| Formula | Symmetry | Case | Method | Remark | Result | expt. |
|---|---|---|---|---|---|---|
| (010) MgCdZnSe$_{3}$ surface | Imm2, orthorhombic | thickness t = 6.2 Å | HSE06 | - | computed band gap 2.74 eV | - |
| Mg$_{3}$Y$_{3}$AuAgCu | P3, trigonal | neutral B$_\text{i}$, calculated in a cell of 27 atoms | vdW-DF3-opt1 | - | density of states within about 0.4 eV of the Fermi level 0.761 states/eV per atom | - |
| 1T-vanadium diselenide | - | Ge$_\text{Se}$, site fraction 1/18 | r2SCAN+D3(BJ) | doubtful: it includes the strain energy of another functional's geometry | substitution energy 2.12 eV | - |
| BeZn$_{8}$Te$_{9}$ | Cm, monoclinic | two dopants in close proximity | HISS | doubtful: it includes the strain energy of another functional's geometry | interaction energy of the pair (negative for attraction) -0.005 eV | - |
| In$_{3}$AlN$_{3}$P | P3m1, trigonal | C$_\text{N}$ (next to 1 Al), site fraction 1/12 | LDA | - | density of states within about 0.4 eV of the Fermi level 0.077 states/eV per atom | - |
| GdPdTl | P-62m | (10-10) surface, 6.7 Å film | PBEsol | - | magnetic moment 2.39 μB/atom | - |
| (100) MgY$_{2}$Ga$_{2}$ surface | P4/mbm, tetragonal | thickness t = 14.6 Å | HSE06 | - | work function 3.24 eV | - |
| SrMg$_{5}$Sn$_{2}$O | Cm, monoclinic | - | PBEsol | - | computed band gap 0.00 eV | - |
| Ni$_{6}$Au$_{2}$Sn$_{7}$Pb$_{5}$ | Pm, monoclinic | - | HSEsol | - | density of states within about 0.4 eV of the Fermi level 0.345 states/eV per atom | - |
| Cu$_{2}$SiS$_{3}$ | Cmc2$_{1}$, orthorhombic | Sb$_\text{Cu}$, site fraction 1/12 | r2SCAN+rVV10 | - | computed widest gap near the Fermi level 0.623 eV; computed gap between filled and empty levels 0.623 eV | undoped Cu2SiS3 (Cc): band gap 2.56 eV (powder) |
| ordered Sn$_{0.4375}$Ge$_{0.125}$Si$_{0.4375}$ | P2, monoclinic | Sb$_\text{Sn}$ (site 4 of 5), site fraction 1/14 | PBEsol | - | substitution energy 0.56 eV | - |
| (100) Mo$_{5}$Ag surface | P2/m, monoclinic | thickness t = 8.0 Å | r2SCAN | - | surface energy 2.87 J/m2 | - |